Computed values

TPSS predicts that CoFe (C2/c) has a magnetic moment of 2.2 μB/atom. Measurements on CoFe (Pm-3m) find a saturation moment per atom of 2.5 μB (0 K).
PBEsol gives H4FeO2Cl2 (C2/m) (+1.5% biaxial strain in the (010) plane) a magnetic moment of 0.4 μB/atom. When unstrained H4FeO2Cl2 (C2/m) is measured, the saturation moment per atom is 0.4722 μB (in a saturating field, 4 K, static-field magnetization).
r2SCAN gives KFeSe2 (C2/c) (+3% (001) biaxial strain) (remark: not the ground state) a magnetic moment of 0.7 μB/atom.
PBE predicts that Co4AlGe (P-6m2) (fixed Co4InGe cell) has a magnetic moment of 0.7 μB/atom.
LAK gives RhCoAl2 (P4/mmm) a magnetic moment of 0.1 μB/atom.
r2SCAN predicts that IrMnCoSi (F-43m) has a magnetic moment of 1.2 μB/atom.
revTPSS predicts that NiO (R-3m) has a magnetic moment of 0.0 μB/atom.
PBEsol predicts that AlVC2 (P3m1) has a magnetic moment of 0.0 μB/atom.
PBE predicts that Co2PdNi2 (R-3m) ((0001) plane strained biaxially by +2%, remaining dimensions unchanged) has a magnetic moment of 1.0 μB/atom.
PBE predicts that YCo4C4 (P42/nmc) has a magnetic moment of 0.0 μB/atom.
RPBE gives C15 ZrCo2 a magnetic moment of 0.3 μB/atom.
r2SCAN gives Cu2SbFe3O8 (R-3m) a magnetic moment of 0.0 μB/atom.